Simulation summary

1. Ce2GeCl2 (#164): r2SCAN+rVV10 quadrupole coupling size (Cl) 2.80 MHz, highest NQR line (Cl) 1.40 MHz
2. ULiCl6 (#5): r2SCAN+rVV10 sizes of spin moments (with spin-orbit coupling, U) 1.00 μB, net spin moment (with spin-orbit coupling) 0.93 μB per formula unit
3. Sn9Mg2Ba3 (#71): DFT (r2SCAN) states at Fermi level with spin-orbit coupling 0.33 per eV per atom
4. Ga2RhBa (#63): DFT (r2SCAN) states at the Fermi level per eV per atom of its element (Ba 5d) 0.40, states at the Fermi level per eV per atom of its element (Rh 4d) 0.49, states at the Fermi level per eV per atom of its element (Ga 4s) 0.049, states at the Fermi level per eV per atom of its element (Ga 4p) 0.45
5. FeZr6Cl14 (Cmce): r2SCAN+rVV10 hole mass (along c) 2.1 m_e, hole mass (along a) 2.9 m_e, hole mass (along b) 3.4 m_e
6. Pd2IrSb6 (#162): DFT (r2SCAN) mean Bader charge (Ir) -0.82 e, mean Bader charge (Pd) -0.59 e, mean Bader charge (Sb) 0.33 e
7. RuLu6O12 (#148): DFT (r2SCAN) mean Bader basin volume (Lu) 11.7 Å³, mean Bader basin volume (Ru) 9.8 Å³, mean Bader basin volume (O) 13.3 Å³
8. Zn4KP3 (#166): DFT (r2SCAN) bulk modulus 57 GPa
9. Sc6PS2 (C2/m): DFT (r2SCAN) net moment 0.0 μB/atom
10. Sb2AsSe2 (C2/m): r2SCAN+rVV10 nearest neighbours (As–As) 2.44 Å, nearest neighbours (Sb–Se) 2.57 Å
11. MgY3Ca3Te8 (#166): r2SCAN+rVV10 electrons per atom (filled shells, Y 4d) 2.0, electrons per atom (filled shells, Te 5s) 1.8, band centre from the Fermi level (filled shells, Te 5s) -11.95 eV, electrons per atom (filled shells, Te 5p) 5.0, band centre from the Fermi level (filled shells, Te 5p) -3.56 eV
12. FePt5Bi (P4/mmm): DFT (r2SCAN) bulk modulus 172 GPa
13. Tl5SbS4Cl2 (Amm2): r2SCAN+rVV10 electron mass (along a) 0.19 m_e, electron mass (along b) 0.45 m_e, electron mass (along c) 0.91 m_e
14. Na3CaCO7P (#11): DFT (r2SCAN) mean Bader basin volume (Na) 8.7 Å³, mean Bader basin volume (Ca) 11.8 Å³, mean Bader basin volume (C) 3.7 Å³, mean Bader basin volume (P) 2.8 Å³, mean Bader basin volume (O) 16.9 Å³
15. Zn4Pt2Rh (#139): DFT (r2SCAN) volume 15 Å³/atom
16. AuCeFrS3 (#63): r2SCAN+rVV10 hole mass (along a) 0.79 m_e, hole mass (along c) 2.8 m_e, hole mass (along b) 6.7 m_e
17. Fe3Ge (I4/mmm): DFT (r2SCAN) net moment 1.9 μB/atom; vs experimental value: Fe3Ge (P63/mmc): net moment = 1.64 μB/atom (give or take 0.09, at 5 K, by vibrating-sample magnetometry, on a polycrystal)
18. infinite-layer FeSrO2: r2SCAN+U mean Bader basin volume (Sr) 15.7 Å³, mean Bader basin volume (Fe) 12.7 Å³, mean Bader basin volume (O) 13.5 Å³
19. RuMnScSi2 (#119): DFT (r2SCAN) field gradient Vzz (Si) -0.55 ×10²¹ V/m², field gradient's asymmetry (Si) 0.72
20. ZnIrFe (#44): DFT (r2SCAN) unscreened plasma energy of free electrons 5.28 eV, least unscreened plasma energy over polarisations 5.06 eV, lowest plasmon 15.53 eV, sunlight absorbed by an opaque piece 41 %, daylight through a 10 nm film 21 %, width of hyperbolic range 0.00 eV
21. CsKPuCl6 (Cc): r2SCAN+U energy above hull 13 meV/atom, density 3.59 g/cm³
22. C15H14O3 (#7): r2SCAN+rVV10 shifted to the HSE06 gap onset of direct absorption at 1 per μm 3.05 eV, calculated onset above band gap 0.02 eV, onset of direct absorption at 10 per μm 3.06 eV, direct absorption at 589 nm 0.00 per μm, efficiency of an ideal solar cell 0.5 μm thick by direct absorption 4.0 %
23. disodium tetraselenide (#122): r2SCAN+rVV10 electron mass (in the ab plane) 1.7 m_e, electron mass (along c) 2.7 m_e
24. PuTlBr4 (#12): r2SCAN+rVV10 field gradient Vzz (Tl) 8.26 ×10²¹ V/m², field gradient's asymmetry (Tl) 0.72